DFT results

Within DFT-HSE06, wurtzite cadmium sulphide (P63mc) (+3% shear deformation between [0001] and [11-20]) is found to have a theoretical smallest direct gap of 2.158 eV, an energy relative to the unstrained cell of 1.184 meV/atom and a shear stress of 0.486 GPa. Experimentally, unstrained CdS (P63mc) has a band gap of 2.4 eV (bulk).

Within DFT-PBEsol, Zn7CdTe8 (R3m) is found to have a theoretical smallest direct gap of 0.928 eV.

Within DFT (LDA), YKCl2Br2 (R3m) is found to have a theoretical smallest direct gap of 3.952 eV.

Within DFT-PBEsol, AgAsF4 (P4/mmm) is found to have a theoretical smallest direct gap of 1.535 eV.

Cd6S5Te (R3) (uniaxial [1-100] strain of +1%, laterally clamped) was studied in DFT-HSE06, where its theoretical smallest direct gap equals 1.861 eV, its hole mass (harmonic mean over directions) equals 0.406 m_e, its energy relative to the unstrained cell equals 0.402 meV/atom and its uniaxial stress, positive in tension equals 0.786 GPa.

CdSnMg2Se4 (C2/m) was studied in evGW0@r²SCAN, where its theoretical smallest direct gap equals 2.345 eV.

wurtzite cadmium telluride (+0.8% isotropic strain within the (10-10) plane) was studied in B3LYP, where its theoretical smallest direct gap equals 1.589 eV. When CdTe (P63mc) is measured, the band gap is 1.47 eV (film, UV-Vis absorption).

Within HSE06+D3(BJ), ZrHf4S8Te2 (C2/m) is found to have a theoretical smallest direct gap of 0.548 eV.

PtN2 (Pa-3) (-1% biaxial strain in the (111) plane) was studied in DFT-PBEsol, where its theoretical smallest direct gap equals 1.809 eV.

Within r²SCAN0, stannite copper cadmium germanium selenide (-4.5% biaxial (100) strain at constant perpendicular cell length) is found to have a theoretical smallest direct gap of 1.979 eV. In experiments on unstrained Cu2CdGeSe4 (α, stannite type, I-42m), the band gap is 1.29 eV.

germanium ditelluride (P41212) was studied in evGW@r²SCAN, where its theoretical smallest direct gap equals 1.866 eV.

ZrMo2O8 (C2/m) (+1.6% uniaxial strain along [001]) was studied in HSE06+D3(BJ), where its theoretical smallest direct gap equals 4.455 eV.

cubic antiperovskite Sr3SiO (Pm-3m) was studied in DFT-HSE06, where its theoretical smallest direct gap equals 0.354 eV. When Sr3SiO (Pnma) is measured, the band gap is 0.84 eV (powder, diffuse reflectance).

face-centered cubic argon (at 1.5 GPa) was studied in vdW-DF3-opt2, where its theoretical smallest direct gap equals 8.722 eV. In experiments on Ar (Fm-3m) at ambient pressure, the band gap is 14.2 eV (exciton series limit in absorption and reflection).

Zn5MgS3Te3 (P3m1) (uniaxial [11-20] strain of -0.75%) was studied in HSE06@PBE, where its theoretical smallest direct gap equals 1.251 eV.

Within DFT-HSE06, AgKF2 (Pmma) is found to have a theoretical smallest direct gap of 3.155 eV.